First-principles data

1. SnGeSTe [R3m], -3.6% biaxial strain in the (0001) plane: CHGNet 0.3.0 (machine-learned potential) (remark: without LO-TO splitting) highest zone-center phonon frequency 159 cm⁻¹
2. HgTe [F-43m], at 3 GPa: DFT (PBE) (remark: without LO-TO splitting) highest zone-center phonon frequency 116 cm⁻¹ [expt.: HgTe (zinc blende, F-43m): highest zone-centre phonon = 116 cm⁻¹ (film, 1.5 K, resonant Raman scattering)]
3. GaAlPSb [Pmm2]: MACE-MPA-0 (machine-learned potential) (remark: without LO-TO splitting) highest zone-center phonon frequency 381 cm⁻¹
4. ordered Hg0.5Zn0.5Se0.5Te0.5 [#156], on the lattice of CdZnSeTe: DFT (PBEsol) (remark: without LO-TO splitting) highest zone-center phonon frequency 208 cm⁻¹
5. LiAgCl2 [P4/mmm]: PET-OMat-S (machine-learned potential) (remark: without LO-TO splitting) highest zone-center phonon frequency 215 cm⁻¹
6. MgGa2P2 [R-3m], on the lattice of MgGa2As2: MACE-MPA-0 (machine-learned potential) (remark: without LO-TO splitting) highest zone-center phonon frequency 262 cm⁻¹
7. Ni3Al4 [#8]: MACE-MPA-0 (machine-learned potential) (remark: without LO-TO splitting) highest zone-center phonon frequency 347 cm⁻¹
8. Mg2PbSnS4 [#65]: PET-OMAD-S (machine-learned potential) (remark: without LO-TO splitting) highest zone-center phonon frequency 271 cm⁻¹
9. BaAg2ZrTe4 [#35], +1% uniaxial strain along [100]: SevenNet-l3i5 (machine-learned potential) (remark: without LO-TO splitting) highest zone-center phonon frequency 229 cm⁻¹
10. NaCl-type SnS: DFT (PBEsol) (remark: without LO-TO splitting) highest zone-center phonon frequency 71 cm⁻¹
11. Al2SeS [P-6m2], -0.75% biaxial strain in the (0001) plane: PET-OMAD-S+D3(BJ) (machine-learned potential) (remark: without LO-TO splitting) highest zone-center phonon frequency 477 cm⁻¹
12. ordered Zr0.5Ti0.5SSe [#156], -1.5% biaxial strain in the (0001) plane: PBE+D3(BJ) (remark: without LO-TO splitting) highest zone-center phonon frequency 354 cm⁻¹
13. SnO, 2D sheet, -0.5% biaxial strain in its plane: DFT (PBE) (remark: doubtful: the differences between the cells may be largely numerical noise or rounding; without LO-TO splitting) highest zone-center phonon frequency 553 cm⁻¹
14. zinc-blende ZnS [F-43m], +1.5% shear strain between [110] and [001]: MACE-MPA-0 (machine-learned potential) (remark: without LO-TO splitting) highest zone-center phonon frequency 253 cm⁻¹ [expt.: unstrained ZnS (F-43m): highest zone-centre phonon = 277.5 cm⁻¹ (16 K, Raman scattering)]
15. Cd2ZrSiO6 [#225]: MACE-MPA-0 (machine-learned potential) (remark: without LO-TO splitting) highest zone-center phonon frequency 853 cm⁻¹
16. K2Ge2Se5 [#15]: PET-OMat-S (machine-learned potential) (remark: doubtful: it relaxed to a cell whose proportions differ from the given one's by over 8%; without LO-TO splitting) highest zone-center phonon frequency 309 cm⁻¹
17. ordered Al0.5Ga0.5N [#156], -1.5% uniaxial strain along [1-100]: DFT (PBE) (remark: without LO-TO splitting) highest zone-center phonon frequency 688 cm⁻¹
18. K3BaSe2Cl [P4/mmm]: rev-vdW-DF2 (remark: without LO-TO splitting) highest zone-center phonon frequency 161 cm⁻¹
19. hexagonal WN [#187], +3% biaxial strain in the (0001) plane: CHGNet 0.3.0 (machine-learned potential) (remark: without LO-TO splitting) highest zone-center phonon frequency 395 cm⁻¹
20. HfSnSSe3 [#156]: PET-OMat-S+D3(BJ) (machine-learned potential) (remark: without LO-TO splitting) highest zone-center phonon frequency 320 cm⁻¹
21. Ge5Sn [#189]: DFT (LDA) (remark: without LO-TO splitting) highest zone-center phonon frequency 287 cm⁻¹
22. B2 RuAl, -4.5% uniaxial strain along [001]: DFT (LDA) (remark: without LO-TO splitting) highest zone-center phonon frequency 339 cm⁻¹
23. HfSi6C4Ge3 [#160]: MACE-MPA-0 (machine-learned potential) (remark: without LO-TO splitting) highest zone-center phonon frequency 800 cm⁻¹
24. Ti4NbN5 [#166]: SevenNet-0 (machine-learned potential) (remark: without LO-TO splitting) highest zone-center phonon frequency 610 cm⁻¹
25. B2 YZn [Pm-3m]: DFT (PBEsol) (remark: without LO-TO splitting) highest zone-center phonon frequency 150 cm⁻¹
26. ordered Ge0.25Si0.75 [#115]: DFT (PBEsol) (remark: without LO-TO splitting) highest zone-center phonon frequency 488 cm⁻¹ [expt.: Ge0.25Si0.75 (diamond-type random alloy, Fd-3m): highest zone-centre phonon = 502 cm⁻¹ (film, 300 K, Raman scattering)]
27. β-Sn, +2% biaxial strain in the (001) plane: PW91 (remark: without LO-TO splitting) highest zone-center phonon frequency 101 cm⁻¹ [expt.: unstrained Sn (beta-Sn, body-centred tetragonal, I41/amd): highest zone-centre phonon = 125.1 cm⁻¹ (300 K, Raman scattering)]
28. Ag3Cu3Al2 [#25]: PET-OMat-S (machine-learned potential) (remark: without LO-TO splitting) highest zone-center phonon frequency 255 cm⁻¹
29. MgZn3O4 [P3m1], +2.4% biaxial strain in the (11-20) plane: PET-OMat-S (machine-learned potential) (remark: without LO-TO splitting) highest zone-center phonon frequency 557 cm⁻¹
30. VH2 [#225], on the lattice of TiH2: DFT (LDA) (remark: without LO-TO splitting) highest zone-center phonon frequency 1197 cm⁻¹
31. Al2S3 [#148], on the lattice of Cr2S3: DFT (r2SCAN) (remark: without LO-TO splitting) highest zone-center phonon frequency 466 cm⁻¹
32. Li5NbO5 [C2/m]: SevenNet-l3i5 (machine-learned potential) (remark: without LO-TO splitting) highest zone-center phonon frequency 697 cm⁻¹